compound; space group; system; method; remark; result; lab value
Th3Ge2; P4/mbm; -; r2SCAN meta-GGA; -; "length of lattice vector a 7.997 angstrom; c-axis length 4.165 angstrom; mass per unit volume 10.49 g cm⁻³; average nearest-neighbor distance 2.969 angstrom; distance from thorium to the closest atom in its first coordination shell 3.091 angstrom; longest Th–neighbour distance in the first coordination sphere 3.608 angstrom"; a = 7.97, c = 4.17 Å (tetragonal), density = 10.48 g/cm³ (tetragonal)
ordered Zr0.25Ti0.75O2; Cm; -; DFT-LDA; doubtful; mh* (harmonic average over directions) 4.271 m₀; -
GeI4; P-43m; in the unit cell of SnI4; r2SCAN+D3(BJ); -; lowest ω_opt(Γ) (< 0 if imaginary) 38.82 cm-1; -
ordered Ga0.5Al1.5O3; R-3; in the unit cell of InAl3O6; PBE+D3(BJ); -; calculated minimum direct band gap 3.834 eV; Ga0.5Al1.5O3 (alloy, R-3c): band gap = 7.88 eV (film, XPS energy-loss onset)
TiOF2; P4/mmm; at p = 6 GPa; TPSS; -; calculated bandgap energy 2.5 eV; TiOF2 (cubic, Pm-3m) at ambient pressure: band gap = 2.97 eV (powder, UV-Vis diffuse reflectance)
TlBr; -; free-standing 2D crystal, in-plane εxx = εyy = +0.8%; PW91; -; "E_strained − E_unstrained 0.394 meV atom⁻¹; average in-plane stress σ2D (+ tensile, − compressive) 0.206 N/m"; -
Zr2CSn MAX phase; -; (0001) plane strained biaxially by +1.5%; SCAN; -; mean density of states in a window of roughly ±0.2 eV centred on EF 0.361 states/eV per atom; -
OsNbO4; Cmmm; uniaxial [100] strain of +1%; MACE-MPA-0 (machine-learned potential); doubtful: it relaxed to a cell whose proportions differ from the given one's by over 8%; V/N 12 Å^3/atom; -